orthorhombic BaPbHf2O6 [Pmm2]
functional: GGA-PBE
formation energy: -2.99 eV atom⁻¹

trigonal CdZnTe2 [P3m1], +0.75% [11-20] uniaxial strain
functional: GGA-PBEsol
average volume per atom: 30.8 Å³/atom

MnFeCo [I4mm], -1% uniaxial strain along [110]
functional: BLYP
remark: doubtful
density of states within about 0.2 eV of the Fermi energy: 1.611 states/eV per atom
mean Fermi velocity ⟨v_F⟩: 2.394 10⁵ m/s
spin polarisation near the Fermi level: -30.12 %
maximum atom-resolved spin moment: 1.994 Bohr magnetons
strain energy: 0.411 meV/atom
σ_uniaxial (tensile > 0): -1.170 GPa

TiO2-II, biaxially strained by +1.2% in the (010) plane
functional: GFN1-xTB (tight binding)
average volume per atom: 9.3 Å³/atom
measured: unstrained TiO2 (P42/mnm): volume = 10.41 Å³/atom (diffraction)